Computed values

With PBEsol, we obtain for Ge2 La2 N2 Pd1 Pt1 [P-4m2] (-1.6% uniaxial strain along [110]) a volume of 17.0 Å³/atom.

Calculations on Al1 Ga1 In3 N5 [R3m] (-2.25% uniaxial strain along [11-20]) with PBEsol yield a volume of 13.5 Å³/atom.

Calculations on Hf3 S4 Se4 W1 [Cm] (Cm order with 33% unlike pairs) with PBEsol yield a volume of 22.0 Å³/atom.

Calculations on Sc4SeS2 [R-3m] with rVV10 yield a volume of 20.1 Å³/atom.

Calculations on F2 O2 Pt1 Sr2 [I4/mmm] with r2SCAN yield a volume of 15.2 Å³/atom.

Calculations on Co4 Cu1 Pt1 [Pmm2] with SevenNet-0 (machine-learned potential) yield a volume of 11.8 Å³/atom.

With PBEsol, we obtain for Ag3 Ba3 Ca1 Pd3 Sr2 [C2] (-2% biaxial strain in the (100) plane) a volume of 28.3 Å³/atom.

With HSE06, we obtain for Y4Ag4Se3STe4 [Pm] a volume of 26.9 Å³/atom.

Calculations on Ir7 Nb5 [Pmm2] (+2.4% biaxial strain in the (001) plane) with PBEsol yield a volume of 15.7 Å³/atom.

With HSE06, we obtain for Ba1 Ga1 Pd1 [P2_1/c] a volume of 27.8 Å³/atom.

Calculations on C1 S1 Ti2 [P6_3/mmc] with PET-MAD-S 1.6 (machine-learned potential) yield a volume of 12.5 Å³/atom. Experimentally, it has a volume of 12.49 Å³/atom (diffraction).

With PET-OMAD-S (machine-learned potential), we obtain for Ge4 Pb1 Sn1 [P3m1] a volume of 27.6 Å³/atom.

Calculations on Al1 Bi2 O6 V1 [P4/mmm] with PBEsol yield a volume of 11.1 Å³/atom.

With r2SCAN, we obtain for SrCaPt2Al6 [Amm2] a volume of 20.2 Å³/atom.

Calculations on In1 P1 S1 Te2 [Imm2] (at 1 GPa) with r2SCAN yield a volume of 26.5 Å³/atom.

Calculations on TlFeH6 [R-3] with PBEsol (remark: not the ground state) yield a volume of 8.3 Å³/atom.